Computed values

* orthorhombic NbW3C2N2 [Pmm2, No. 25], (001) plane strained biaxially by +2%: MS2 N(E) within ~0.2 eV of E_F 0.245 states/eV per atom
* rock-salt LaAs [Fm-3m], -3% biaxial strain in the (001) plane: GGA-PBEsol ρ_calc 6.557 g cm⁻³, mean nearest-neighbour (NN) spacing 2.965 Å, minimum first-shell coordination distance d_min of La 2.965 Å, maximum distance from La to its first-shell neighbors 3.080 Å, strain perpendicular to the (001) plane 0.785 %
* orthorhombic MgZn4SSe4 [Imm2, No. 44], in the MgCd4SSe4 lattice: GGA-PBEsol mean nearest-neighbour (NN) spacing 2.579 Å, mean distance d_avg of the 4 nearest atoms from the Zn site 2.585 Å
* cubic Fe (elemental iron) [Fm-3m, No. 225]: CHGNet 0.3.0 (machine-learned potential) C11 30.45 GPa, C12 51.86 GPa, C44 67.41 GPa
* orthorhombic GeZr2O6 [C222, No. 21]: GGA-PBEsol (remark: doubtful) hole conductivity effective mass (directional harmonic mean) 3.211 mₑ
* Ga8P3As5 [P2], -2.25% uniaxial strain along [100]: GFN1-xTB (tight binding) strain-induced change in total energy 3.331 meV/atom, uniaxial tensile stress (negative in compression) -2.101 GPa
* hexagonal LiNbO2 (lithium niobite) [P-6m2, No. 187]: SevenNet-l3i5 (machine-learned potential) formation energy -1.85 eV atom⁻¹
* rhombohedral LiYSe2 [R-3m, No. 166]: HSE06 theoretical E_gap 2.23 eV
* CuAl2-type Zr2Ni: r²SCAN atomic volume 18.3 Å^3/atom [experiment: volume 18.32 Å³/atom (diffraction)]
* infinite-layer CaFeO2 [P4/mmm, No. 123], in the CaCuO2 lattice: CHGNet 0.3.0 (machine-learned potential) bulk elastic modulus 138 GPa
* tetragonal MgLa2Ge2 [P4/mbm, No. 127], [110] axis strained uniaxially by -3%: GGA-PBEsol N(E) within ~0.2 eV of E_F 0.403 states/eV per atom, strain-induced change in total energy 7.758 meV/atom, uniaxial tensile stress (negative in compression) -3.147 GPa
* rhombohedral RuCo3GeSi3 [R3, No. 146]: r²SCAN N(E) within ~0.2 eV of E_F 0.459 states/eV per atom, DOS spin polarization near E_F -38.73 %, maximum site-projected spin moment 0.620 μ_B
* rhombohedral PdAg4Cd2Au [R-3m, No. 166]: GGA-PBE ρ_calc 10.95 g cm⁻³, mean nearest-neighbour (NN) spacing 2.847 Å, cell parameter a 4.680 Å, cell parameter along the c axis 23.03 Å, mean distance d_avg of the 8 nearest atoms from the Au site 2.872 Å
* hexagonal Zr2TiCr12Fe [P-6m2, No. 187]: GGA-PBE formation energy 0.42 eV atom⁻¹
* cubic Ni (nickel) [Fm-3m, No. 225]: optB86b-vdW magnetization M 0.61 μB per atom [experiment: saturation moment per atom 0.6 μB (bulk value)]
* orthorhombic NdOCl (neodymium oxide chloride) [Cmme, No. 67], [100] axis strained uniaxially by +1%: GGA-PBE maximum distance from O to its first-shell neighbors 2.342 Å, mean transverse strain ε_trans -0.343 %
* trigonal Ba2TiVS6 [P-3m1, No. 164]: GGA-PBEsol (remark: doubtful) N(E) within ~0.2 eV of E_F 0.349 states/eV per atom, DOS spin polarization near E_F 47.94 %
* cubic perovskite barium zirconium oxide, initial symmetry P4mm: GGA-PBEsol bulk elastic modulus 163 GPa
* tetragonal Ba3SnTi2O9 [P4/mmm, No. 123], [001] axis strained uniaxially by -0.8%: PET-OMat-S (machine-learned potential) atomic volume 13.6 Å^3/atom
* triclinic ScInSiGeO7 [P1, No. 1]: GGA-PBE formation energy -2.36 eV atom⁻¹
* rhombohedral Hf2Zr3O10 [R-3m, No. 166]: GGA-PBE formation energy -3.42 eV atom⁻¹
* cubic K3TeF [Pm-3m, No. 221]: HSE06@PBE theoretical E_gap 3.39 eV
* orthorhombic Nd2CuO4 (neodymium copper oxide) [Fmmm, No. 69]: r²SCAN (remark: doubtful: it includes the strain energy of another functional's geometry) formation energy -2.74 eV atom⁻¹
* gray arsenic [R-3m, No. 166], [1-100] axis strained uniaxially by +2.4%: PBE+D4 atomic volume 21.1 Å^3/atom [experiment: unstrained As (R-3m): volume 21.30 Å³/atom (4 K, diffraction)]